Calculated properties

We ran PBE+D3(BJ) on BiSbSTe₂ (#160) and found that its average volume per atom is 30 Å³/atom.
We ran PET-OMat-S (machine-learned potential) on CaY₂CrO₆ (#148) and found that its average volume per atom is 13 Å³/atom.
We ran DFT-PBEsol on KCu₂TaSe₄ (#40) (+2% biaxial strain in the (010) plane) and found that its average volume per atom is 25 Å³/atom. Experimentally, unstrained KCu2TaSe4 (Ama2) has a volume of 25.52 Å³/atom (diffraction).
We ran PET-MAD-S 1.6+D3(BJ) (machine-learned potential) on GaAl₃P₃As (#8) (+2% biaxial strain in the (001) plane) and found that its average volume per atom is 21 Å³/atom.
We ran DFT-PBEsol on WHf3O8 (C2/m) and found that its average volume per atom is 12 Å³/atom.
When Al₂PSb (#115) is calculated with DFT-PBE, the average volume per atom is 25 Å³/atom.
We ran DFT-PBE on Nb₂CuCo (#123) and found that its average volume per atom is 15 Å³/atom.
When IrNiGe₂ (#31) (-0.5% biaxial strain in the (001) plane) is calculated with PET-OMat-S (machine-learned potential), the average volume per atom is 15 Å³/atom.
We ran PET-MAD-S 1.6+D3(BJ) (machine-learned potential) on InB₂N₃ (#156) and found that its average volume per atom is 9 Å³/atom.
We ran DFT-PBEsol on anatase titanium dioxide (#141) (-1% uniaxial strain along [110]) and found that its average volume per atom is 11 Å³/atom. Measurements on unstrained TiO2 (I41/amd) find a volume of 11.36 Å³/atom (diffraction).
We ran PET-OMat-S (machine-learned potential) on Hf2NbCN2 (I4mm) and found that its average volume per atom is 12 Å³/atom.
We ran DFT-PBE on monoclinic sodium hydroxide (#11) (-0.8% uniaxial strain along [001]) and found that its average volume per atom is 11 Å³/atom. Experiment gives unstrained NaOH (P21/m) a volume of 10.98 Å³/atom (diffraction).
We ran DFT-PBE on InGa₄P₃As₂ (#160) and found that its average volume per atom is 23 Å³/atom.
We ran DFT-PBE on Na₂PtC₂ (#164) and found that its average volume per atom is 19 Å³/atom.
We ran DFT-r2SCAN on InGaSeTe (#46) (+1.5% biaxial strain in the (001) plane) and found that its average volume per atom is 29 Å³/atom.
We ran PET-OMat-S (machine-learned potential) on Ba3ZrTi2O9 (P4mm) and found that its average volume per atom is 14 Å³/atom.